First-principles data

Cr₂Na₂O₇ in P1̄, No. 2 was studied in r²SCAN, where its r2SCAN band gap without spin-orbit coupling equals 2.83 eV.

Within r²SCAN, PaO(OH)Se in P21/m is found to have a r2SCAN band gap without spin-orbit coupling of 0.55 eV.

Within r²SCAN, Hg₃SrCs₄F₁₂ in Im3̄m, No. 229 is found to have a r2SCAN band gap without spin-orbit coupling of 2.22 eV.

ZnSbO2Cl in P21/m was studied in r²SCAN, where its r2SCAN band gap without spin-orbit coupling equals 3.19 eV.

BaBe₂B₂O₆ in Fddd, No. 70 was studied in r²SCAN, where its r2SCAN band gap without spin-orbit coupling equals 6.26 eV.

AlCuBr₃Cl in P1, No. 1 was studied in r²SCAN, where its r2SCAN band gap without spin-orbit coupling equals 3.00 eV. As measured, AlCuBr3Cl (alloy, P-42c) has an optical gap of 4.39 eV (diffuse reflectance onset).

Within r²SCAN, K6BaBr8 in Fm-3m is found to have a r2SCAN band gap without spin-orbit coupling of 5.24 eV.

Li4BaN2 in I41/amd was studied in r²SCAN, where its r2SCAN band gap without spin-orbit coupling equals 1.07 eV.